DFT results

PET-OMat-S (machine-learned potential) gives Mg₂Zn₂S₃Te [Pmmm] a ΔHf of -0.8 eV/atom.

PET-OMat-S (machine-learned potential) predicts that CrRhPd₆ [P4/mmm] (remark: not the ground state) has a ΔHf of 0.0 eV/atom.

PET-OMat-S (machine-learned potential) gives TiFe₂CoNi [P4mm] a ΔHf of -0.1 eV/atom.

SevenNet-0 (machine-learned potential) gives Pb₂Hf₇O₁₆ [R3̄] a ΔHf of -3.2 eV/atom.

TM gives Fe₃Co₄Si [P4/mmm] (remark: doubtful: it includes the strain energy of another functional's geometry) a ΔHf of -0.3 eV/atom.

hybrid DFT (HSE06) gives In3Al2As5 [C2/m] (remark: doubtful: it includes the strain energy of another functional's geometry) a ΔHf of -0.2 eV/atom.

hybrid DFT (HSE06) gives CoPd₄Zn [P4/mmm] (remark: doubtful: it includes the strain energy of another functional's geometry) a ΔHf of -0.4 eV/atom.

SevenNet-0 (machine-learned potential) predicts that LaNbS₄ [I4₁/a] has a ΔHf of -1.4 eV/atom.

SevenNet-l3i5 (machine-learned potential) gives Mn4S3Se [P3m1] a ΔHf of -0.5 eV/atom.

vdW-DF2 predicts that Co₆HfGe₄ [P6̄m2] has a ΔHf of -0.1 eV/atom.

Experimentally, CuInS2 (I-42d) has a formation enthalpy of -221.7 kJ/mol. DFT-PBEsol gives copper indium sulfide (CuInS₂) [Aem2] (remark: doubtful: it relaxed to a cell whose proportions differ from the given one's by over 8%) a ΔHf of -0.5 eV/atom.

DFT-PBEsol gives Ni₂GeS₄ [Fd3̄m] a ΔHf of -0.4 eV/atom.